Simulation summary

| Crystal | Symmetry | System | Theory | Lattice parameter along the a axis [angstrom] | Unit-cell parameter b [angstrom] | Cell length c [angstrom] | measured |
|---|---|---|---|---|---|---|---|
| Cu2Sr2O5 | No. 55 | with b the longest axis and c the shortest | r2SCAN meta-GGA | 5.481 | 10.890 | 3.701 | a = 5.424, b = 10.837, c = 3.731 Å (powder X-ray diffraction, on the paper's own axes) |